Simulation summary

At the DFT (PBEsol) level, MnPd2Al4 (R-3m) (magnetic moments reversed on every other (0001) plane) shows a total magnetic moment per atom of 0.00 μB per atom.

At the DFT-LDA level, ZrCrIr6 (P4/mmm) (in the unit cell of VCrIr6) shows a total magnetic moment per atom of 0.05 μB per atom.

At the DFT (PBEsol) level, CsVSe2 (C2/c) (magnetic moments reversed on every other (010) plane) shows a total magnetic moment per atom of 0.00 μB per atom.

According to r2SCAN meta-GGA, Fe4IrCoGe2 (P-4m2) has a total magnetic moment per atom of 1.40 μB per atom.

According to r2SCAN meta-GGA, Fe3In (P63/mmc) (spins up-up-down) has a total magnetic moment per atom of 0.60 μB per atom.

At the r2SCAN meta-GGA level, Co3Mo3Pt2 (Pmm2) shows a total magnetic moment per atom of 0.46 μB per atom.

At the r2SCAN meta-GGA level, V2SnO6 (P-31m) (magnetic moments reversed on every other (0001) plane) shows a total magnetic moment per atom of 0.00 μB per atom.

According to HSE03, Fe3Ni7 (C2/m) (+3% isotropic strain within the (001) plane) has a total magnetic moment per atom of 1.56 μB per atom. Experimentally, unstrained Fe0.3Ni0.7 (alloy, Fm-3m) has a saturation moment per atom of 1.26 μB (magnetisation).